First-principles data

Formula; Space group; System; Theory; Remark; Result; lab value
ordered InP0.75As0.25; Amm2; -; PBE; -; formation energy -0.24 eV per atom; -
Be3 C6 Fe20; Fm-3m; -; PBE; -; net magnetic moment 1.22 μB per atom; -
full-Heusler FeCo2Ge; -; -; PBE; -; volume 11.8 Å³ per atom; -
ordered YTa0.5Nb0.5O4; C2; uniaxial strain ∥ [100]: -1.2%; PBEsol; -; computed band gap 3.61 eV; -
C1 Ge5 Si4 Sn2; P1; -; GFN1-xTB (tight binding); -; lowest optical phonon at the zone centre (negative if imaginary) 35.22 cm⁻¹; -
Al6 Nb1 W1; P4/mmm; P = 4 GPa; rev-vdW-DF2; -; volume 15.1 Å³ per atom; -
Co1 Cu2 Ti1; P4mm; P = 1.5 GPa; PBEsol; -; volume 12.0 Å³ per atom; -
I2 Pb1; -; sheet; PBE; -; mean in-plane Young's modulus of the sheet 13.35 N/m; -
O3 P1 Sn1; P21/c; -; PBE; -; computed band gap 3.78 eV; -
Cr1 F2; P21/c; uniaxial strain ∥ [100]: +1.5%; PBE; -; net magnetic moment 1.33 μB per atom; -
Cd1 Fe1 Mn1 Pb1; P4mm; -; SevenNet-l3i5 (machine-learned potential); -; lowest optical phonon at the zone centre (negative if imaginary) 65.60 cm⁻¹; -
Al3 As2 P1; P3m1; -; PBE; -; formation energy -0.53 eV per atom; -
rock-salt InN; Fm-3m; -; SCAN; -; volume 12.6 Å³ per atom; InN (P63mc): volume = 15.39 Å³/atom (diffraction)
ordered Zr0.5Ti0.5O2; Pc; -; SCAN; doubtful; hole mass (harmonic mean over directions) 3.001 m_e; -
O4 Si1 Ti1; Cmmm; -; HSE03; -; computed band gap 2.36 eV; -
rutile GeO2; P42/mnm; -1% (001) biaxial strain; rigid-ion Morse (force field); -; "energy relative to the unstrained cell 3.049 meV/atom; mean in-plane stress, positive in tension -5.305 GPa"; -
Al1 Ba2 Nb1 O6; Fm-3m; -; GW (G0W0 from PBE); -; computed band gap 4.43 eV; -
Cl2 In1 N2 V1; Cm; -3% (100) biaxial strain; PBE+D3(BJ); -; "longest distance from N to its first shell of neighbours 2.111 Å; strain normal to the (100) plane 2.217 %"; -
Ge3SiO8; P2/m; -; r2SCAN; -; "shortest distance from Si to its first shell of neighbours 1.790 Å; longest distance from Si to its first shell of neighbours 1.815 Å"; -
As2 Mn2 O8 Sr1; R-3; -; r2SCAN; -; largest spin moment on one atom 4.520 μB; -
Al3 Mg1; Cmmm; under biaxial strain of +3% in the (001) plane, other dimensions fixed; PBEsol; doubtful; energy relative to the unstrained cell 14.13 meV/atom; -
NiAs-type MgSe; -; -; GW (G0W0 from PBEsol); -; computed smallest direct gap 3.632 eV; MgSe (zinc blende, F-43m): band gap = 4.05 eV (300 K)
Cl1 Ga1 S2 Zn1; P2/m; P = 1.5 GPa; PBE; -; "lattice constant a 4.019 Å; lattice constant b 3.500 Å; lattice constant c 7.397 Å; density 3.811 g/cm³; mean distance to the nearest neighbour 2.394 Å; shortest distance from Cl to its first shell of neighbours 2.665 Å"; -
CuAu-I ordered In0.5Ga0.5As; -; uniaxial strain ∥ [110]: +3%; r2SCAN; -; "energy relative to the unstrained cell 4.773 meV/atom; uniaxial stress, positive in tension 2.055 GPa"; -